DFT results

As measured, RbNiF3 (Pm-3m) has a = 4.077 Å (cubic perovskite, metastable high-pressure phase). As measured, RbNiF3 (6H, P63/mmc) has a density of 4.74 g/cm³ (powder, X-ray density, X-ray diffraction).
Q: What does PBE give for cubic RbNiF3 [Pm-3m]?
A: The D_calc is 4.759 g/cm³, the average nearest-neighbor distance is 2.233 angstrom, the unit-cell edge length a is 4.125 angstrom and the ⟨d⟩ from the Rb site to its 12 NNs is 2.917 angstrom.

Q: What does PBE give for CaIn2Si2O8 [P-3c1]?
A: The D_calc is 3.795 g/cm³, the average nearest-neighbor distance is 1.754 angstrom, the unit-cell edge length a is 5.395 angstrom, the lattice constant c is 15.76 angstrom and the ⟨d⟩ from the In site to its 4 NNs is 2.069 angstrom.

Q: What does LDA give for OsCoNiSi6 [Imm2]?
A: The D_calc is 6.583 g/cm³, the average nearest-neighbor distance is 2.312 angstrom, the unit-cell edge length a is 3.793 angstrom, the lattice parameter b is 5.516 angstrom, the lattice constant c is 11.49 angstrom and the ⟨d⟩ from the Os site to its 8 NNs is 2.434 angstrom.

As measured, KCdCO3F (P-6m2) has a = 5.129, c = 4.428 Å (hexagonal KCaCO3F-type, 300 K, powder XRD).
Task: estimate the PBE result for KCdCO3F [P-6m2].
Answer: D_calc 3.755 g/cm³, average nearest-neighbor distance 1.778 angstrom, unit-cell edge length a 5.123 angstrom, lattice constant c 4.485 angstrom and ⟨d⟩ from the Cd site to its 2 NNs 2.243 angstrom

Task: estimate the rVV10 result for ordered W0.25Mo0.75Se2 [P-6m2].
Answer: D_calc 7.153 g/cm³, average nearest-neighbor distance 2.570 angstrom, unit-cell edge length a 3.355 angstrom, lattice constant c 26.28 angstrom and ⟨d⟩ from the Se site to its 3 NNs 2.570 angstrom

Q: What does r2SCAN give for LiNbO3-type magnesium metastannate (at p = 5 GPa)?
A: The D_calc is 5.860 g/cm³, the average nearest-neighbor distance is 2.014 angstrom and the d_min(Sn–any atom) is 2.020 angstrom.

Q: What does rev-vdW-DF2 give for CuInClBr [Amm2] (remark: doubtful)?
A: The D_calc is 4.876 g/cm³ and the lattice constant c is 14.75 angstrom.

Q: What does r2SCAN give for Hf3ZrC3P [Pmmm]?
A: The D_calc is 10.33 g/cm³, the average nearest-neighbor distance is 2.344 angstrom, the unit-cell edge length a is 3.365 angstrom, the lattice parameter b is 4.842 angstrom, the lattice constant c is 6.845 angstrom and the ⟨d⟩ from the P site to its 6 NNs is 2.494 angstrom.